Calculated properties

orthorhombic BaSi6N8 (Imm2, no. 44)
functional: the study of doping limits (r²SCAN, against HSE06's band edges)
n-type doping limit (E_CBM − EF): -0.03 eV
p-type doping limit relative to the valence band maximum: 0.66 eV

(111) cubic ZrHg3 surface (Pm-3m, no. 221)
functional: DFT-r2SCAN
adsorption energy of intact H2O (r²SCAN): -0.96 eV

monoclinic Sc3SbSe2 (C2/c, no. 15)
functional: r²SCAN+rVV10
ΔHf: -1.59 eV per atom

cubic BeTe (beryllium telluride) (F-43m, no. 216)
functional: HSE06+D3
theoretical VBM–CBM gap: 2.53 eV
experiment: band gap 2.7 eV (zincblende)